Simulation summary

ordered Sc₂Te₁.₅Se₁.₅, 2D sheet by LAK -> ionization energy 5.8 eV
Fe₃PtNi₄ (No. 123), +0.5% axial strain in the [001] direction by MACE-MPA-0 (machine-learned potential) -> average volume per atom 12 Å^3/atom
ordered Ta₀.₃₇₅Nb₀.₆₂₅P (No. 156) by PBE -> calculated energy gap 0.0 eV
AlInPSb (No. 25) by GW (G0W0@PBEsol) -> calculated energy gap 0.8 eV
ordered Hf₀.₇₅Zr₀.₂₅O₂ (No. 1) by LDA+U -> harmonic mean of the directional hole effective masses 2.268 m0
BaMg₂Bi₂ (No. 164), +1.2% axial strain in the [0001] direction by PET-OMat-S (machine-learned potential) -> average volume per atom 35 Å^3/atom; vs measured: unstrained BaMg2Bi2 (P-3m1): volume = 33.63 Å³/atom (diffraction)
lithium iron phosphate (No. 148), (0001) plane strained biaxially by +1.5% by PBE (remark: not the ground state) -> largest local magnetic moment (spin contribution) 3.328 μ_B, E(ε) − E(0) 2.712 meV/atom, mean biaxial stress (tension positive) 2.587 GPa; vs measured: unstrained LiFePO4 (olivine, Pnma): ordered moment = 3.93 μB (single crystal, for Fe, 10 K, single-crystal neutron diffraction)
C15 ZrZn2 (Fd-3m) by SCAN -> average volume per atom 16 Å^3/atom; vs measured: volume = 16.86 Å³/atom (diffraction)
CSi₁₃ (No. 146) by PBEsol -> effective mass of electrons 0.27 m0
Al₃Se₂S, 2D sheet by r2SCAN -> conduction band minimum below the vacuum level 3.8 eV
MoVSe₄ (No. 187), (0001) plane strained biaxially by -1.5% by rev-vdW-DF2 -> average volume per atom 20 Å^3/atom
NaCl-type yttrium monosulfide by PBEsol -> lattice constant a 5.454 Å, ρ 4.954 g cm⁻³, mean nearest-neighbour distance 2.727 Å; vs measured: a = 5.493 Å (NaCl type, 298 K), density = 4.95 g/cm³
Li₃Ta₂NbO₉ (No. 164) by PBE -> formation energy -2.6 eV atom⁻¹
δ-tantalum nitride (No. 225) by PET-OMAD-S (machine-learned potential) -> relative energy vs. the P6̄2m polymorph 240.8 meV/atom
NbW3Se8 (Pmm2), -2% uniaxial strain along [100] by r²SCAN+D3(BJ) -> largest Se–ligand distance in the first coordination shell 2.591 Å, average transverse strain 0.372 %
CuPt-ordered InGaSb2 (R3m), -2.25% biaxial strain in the (0001) plane by PBEsol -> average volume per atom 31 Å^3/atom
HfTiV₂O₈ (No. 44), +1.6% biaxial (001) strain at constant perpendicular cell length by LDA -> mean nearest-neighbour distance 1.886 Å, largest V–ligand distance in the first coordination shell 2.000 Å
RhIr2NbO8 (Imm2) by LDA -> formation energy -1.7 eV atom⁻¹
Mg₃HgSTe₃ (No. 25), +0.5% axial strain in the [100] direction by PBEsol -> effective mass of electrons 0.15 m0
Sr₂VNbO₆ (No. 123) by PBE -> lattice constant a 5.629 Å, cell length c 3.983 Å, ρ 5.461 g cm⁻³, mean nearest-neighbour distance 2.152 Å, minimum first-shell coordination distance d_min of V 1.992 Å, largest V–ligand distance in the first coordination shell 1.996 Å
Mn₃PtN (No. 115) by r2SCAN -> magnetization M 0.0 μ_B/atom
ordered ZnS₀.₆Se₀.₄ (No. 160), -1.2% axial strain in the [11̄00] direction by LDA -> effective mass of electrons 0.14 m0
Ni2SnBi (P-6m2) by revPBE -> electronic density of states near the Fermi level (within about 0.2 eV) 0.539 states/eV per atom
SnGe₂Si₃N₈ (No. 6), +1% axial strain in the [001] direction by PBE -> largest Ge–ligand distance in the first coordination shell 1.882 Å, average transverse strain -0.274 %
KTlAl₂H₈ (No. 65) by vdW-DF-cx -> effective mass of electrons 0.34 m0
ordered Sn₀.₂Si₀.₈C (No. 156) by PBE -> lowest zone-centre optic mode frequency (negative when imaginary) 101.2 cm-1
V₂WTi₂C₅ (No. 166) by MACE-MPA-0 (machine-learned potential) -> average volume per atom 10 Å^3/atom
Na₂Ga₂Se₃Te (No. 156) by r²SCAN+D3(BJ) -> electronic density of states near the Fermi level (within about 0.4 eV) 0.584 states/eV per atom
ZnHfP₂ (No. 160), under an applied pressure of 4 GPa by PBE (remark: without LO-TO splitting) -> highest optical phonon frequency at Γ 376 cm-1
HfTaGe₂ (No. 123) by MACE-MPA-0 (machine-learned potential) -> average volume per atom 19 Å^3/atom
ordered In₀.₅Al₀.₅N (No. 122) by PW91 (remark: doubtful: it includes the strain energy of another functional's geometry) -> formation energy -0.8 eV atom⁻¹
HfNbS₄, 2D sheet, strained -2% along both in-plane axes by r2SCAN -> electronic density of states near the Fermi level (within about 0.2 eV) 0.320 states/eV per atom